| Crystal | Symmetry | System | Theory | Calculated energy gap [eV] | measured |
|---|---|---|---|---|---|
| Cu2ZnGeS2Se2 | Fmm2 | - | r2SCAN0 | 2.2 | Cu2ZnGeS2Se2 (alloy, I-4): band gap = 1.69 eV (film, external quantum efficiency edge) |
| MgCd2Zn3S6 | P3m1 | +2% biaxial strain in the (11-20) plane, other dimensions held | HSE06 | 2.4 | - |
| Re3Ge (rhenium germanide) | I4/mmm | - | HSE06 | 0.0 | - |
| B2 IrAl | Pm-3m | +2% uniaxial strain along [110] | HSE06 | 0.0 | - |
| ordered Cd0.25Mg0.5Zn0.25S | P3m1 | P3m1 order with 10% unlike pairs | HSE06 | 2.7 | - |
| Cs2NaGaBr6 (cesium sodium gallium bromide) | Fm-3m | - | BEEF-vdW | 1.4 | - |
| intermetallic Au2CuIn4 | R-3m | - | HISS | 0.0 | - |
| Sc2Y2GaN5 (scandium yttrium gallium nitride) | R-3m | - | r2SCAN+SOC | 0.7 | - |
| PtVMoS6 (platinum vanadium molybdenum sulfide) | Cm | - | HSE06 | 0.0 | - |
| CaCu2O2 (calcium copper oxide) | I4_1/amd | - | HSEsol | 2.7 | - |
| Al6Se5S | P3m1 | at 0.5 GPa | TASK | 2.1 | - |
| RbZnAuTe2 (rubidium zinc gold telluride) | Cmme | +1.2% biaxial strain in the (010) plane | HSE06 | 2.1 | - |
| β-GaS | P63/mmc | +0.75% uniaxial strain along [11-20] | r2SCAN0 | 3.3 | unstrained GaS (beta, hexagonal layered, P63/mmc): band gap = 2.62 eV (single crystal, 10 K, optical transmission) |
| CuPN2 | I-42d | - | M06-HF | 10.2 | - |
| Mo3NbSe8 (molybdenum niobium selenide) | P-6m2 | - | HSE06+D3(BJ) | 0.0 | - |
| RuTi2O6 (ruthenium titanium oxide) | P312 | +0.75% biaxial strain in the (0001) plane | HSE06 | 0.0 | - |